HfTa2VC3 in R3m, No. 160, -1% (0001) biaxial strain
functional: DFT (r2SCAN)
average volume per atom: 12 Å³/atom

ilmenite-type ZnTiO3 in R-3
functional: MACE-MPA-0 (machine-learned potential)
average volume per atom: 11 Å³/atom

Sc3CoRh2Pt6 in C2/m
functional: hybrid DFT (HSE06)
average volume per atom: 15 Å³/atom

cubic perovskite BaFeO3, +1.2% [111] uniaxial strain
functional: DFT (PBEsol)
average volume per atom: 12 Å³/atom
experiment: unstrained BaFeO3 (R3m): volume 13.08 Å³/atom (293 K, diffraction)

CI2Se4 in Pna2_1, No. 33, under 2 GPa
functional: r²SCAN+rVV10
average volume per atom: 27 Å³/atom

Y2TaN3O in Immm, No. 71
functional: DFT (PBEsol)
average volume per atom: 13 Å³/atom

C3H9ClSn in P2_1/m, No. 11
functional: HSE06+D3
average volume per atom: 12 Å³/atom

BeHg3S4 in P-43m, No. 215, -1.2% (001) biaxial strain
functional: hybrid DFT (HSE06)
average volume per atom: 22 Å³/atom